Computed values

Ta3Si5C8 (P3m1) by MACE-MPA-0 (machine-learned potential) => ΔHf -0.02 eV/atom
C7H5P (Pc), pressure: 0.5 GPa by HSE06+D3 => longest C bond length in the first coordination shell 1.424 angstrom, dilatation ΔV/V -5.400 %
MgZn2O3 (P3m1), uniaxial strain ∥ [11-20]: -1.2% by hybrid DFT (HSE06) => calculated Eg (direct) 2.783 eV [expt.: MgZn2O3 (alloy, P63mc): band gap 3.99 eV (film, optical transmission)]
Sr2FeZnO6 (Fm-3m) by DFT-PBEsol => magnetic moment per atom 0.40 μB per atom